Simulation summary

1. Rb₄GeO₄ in P1̄: MACE-MPA-0 (machine-learned potential) volume 22.2 Å³ per atom; vs observed: Rb4GeO4 (P21/c): volume 20.65 Å³/atom (diffraction)
2. tantalum nitride in P6₃/mmc: HSE12s volume 10.4 Å³ per atom; vs observed: volume 9.89 Å³/atom (diffraction)
3. Zr₆VSb₂ in P6̄2m: MACE-MPA-0 (machine-learned potential) volume 21.8 Å³ per atom
4. Mg₃FeO₄ in Pm3̄m: r2SCAN volume 9.4 Å³ per atom
5. Nb4Sn3 in I4/mmm: PET-OMat-S (machine-learned potential) volume 19.9 Å³ per atom
6. YB₂C₂ in I4/mcm: r2SCAN volume 10.2 Å³ per atom
7. Pb2Sn2Te3Se in Cm: rev-vdW-DF2 volume 31.9 Å³ per atom
8. LaPd₄Sn₂ in I4/mcm: r2SCAN volume 20.0 Å³ per atom
9. WNiAl in Cmmm: r²SCAN+rVV10 volume 13.4 Å³ per atom
10. Hf₄Pt₄Zn₃Cd in P1̄: PBEsol volume 17.1 Å³ per atom
11. HfSc₅Ru₈In₂ in P2/m: r2SCAN volume 16.4 Å³ per atom
12. Au₅Ag in Cmmm: r2SCAN volume 17.5 Å³ per atom
13. NdRh2B2C in I4/mmm: PET-OMat-S (machine-learned potential) volume 12.8 Å³ per atom
14. W3Se5S in Cm: rev-vdW-DF2 volume 20.2 Å³ per atom
15. Ag2Ga2SO3 in C2: PBEsol volume 14.9 Å³ per atom
16. rock salt gallium arsenide: r2SCAN volume 18.9 Å³ per atom; vs observed: GaAs (F-43m): volume 22.59 Å³/atom (diffraction)